compound; symmetry; system; experiment; theory; remark; volume [A^3/atom]
monoclinic ScTlSeS; P2/m; 1/1 superlattice; -; DFT (PBE); -; 25.2
rhombohedral Sn₂SeTe; R3̄m; -; -; DFT (PBEsol); -; 28.6
MoWB4; P-6m2; 2 + 2 superlattice; -; DFT (PBEsol); -; 9.1
TaNbCN; Pmm2; 2 + 2 superlattice; -; MACE-MPA-0 (machine-learned potential); -; 11.3
tetragonal Pb₂Sn₂Se₂TeS; P4/mmm; 2/2 superlattice; -; SevenNet-l3i5 (machine-learned potential); -; 29.6
trigonal Zn₂SeS; P3m1; 4/4 superlattice; -; PBE+D3(BJ); -; 21.0
tetragonal Cd₂MgZnO₄; P4̄m2; 2/2 superlattice; -; DFT (PBEsol); -; 13.8
hexagonal MoN; P6₃/mmc; -; MoN (P63mc): volume = 10.01 Å³/atom (diffraction); r2SCAN meta-GGA; -; 10.0
CoIr; P-3m1; 3 + 3 superlattice; -; DFT (PBE); -; 13.0
tetragonal Co₂NiPtCu₄; P4mm; 1/1 superlattice; -; DFT (PBE); -; 12.2
trigonal WMoSe₂S₂; P3m1; 4/4 superlattice; -; rev-vdW-DF2; -; 19.3
rhombohedral Li₂TaNbO₆; R3; 2/2 superlattice; -; DFT (PBEsol); -; 10.5
triclinic Al₂Ga₂N₂PAs; P1; 2/2 superlattice; -; MACE-MPA-0 (machine-learned potential); -; 16.0
monoclinic ZrSnGeSiO₈; Pm; 2/2 superlattice; -; DFT (PBEsol); -; 10.5
trigonal Hg₂MgZnS₄; P3m1; 1/1 superlattice; -; DFT (PBEsol); -; 23.1
tetragonal La₂MnCoGe₂; P4̄m2; -; -; DFT (PBEsol); doubtful; 20.1
NiPdAgSn; P4/mmm; 2 + 2 superlattice; -; DFT (PBE); -; 16.2
layered hexagonal AlN; P6₃/mmc; -; AlN (P63mc): volume = 10.43 Å³/atom (diffraction); DFT (PBEsol); -; 9.8
monoclinic Fe₂MnNiB₄; Pm; 1/1 superlattice; -; DFT (PBEsol); -; 7.9
monoclinic Co₂Cu₂AlGaAs₂; Pm; 1/1 superlattice; -; DFT (PBE); -; 14.1
Pd2SiGe; P21/c; 2 + 2 superlattice; -; PET-OMAD-S (machine-learned potential); -; 15.2
MgCdZn2S4; P3m1; 2 + 2 superlattice; -; DFT (PBEsol); -; 21.3
In2AlGaP4; P-4m2; 2 + 2 superlattice; -; DFT (PBEsol); -; 22.7
monoclinic TaWGeSi₃; Cm; -; -; PET-MAD-S 1.6 (machine-learned potential); -; 14.3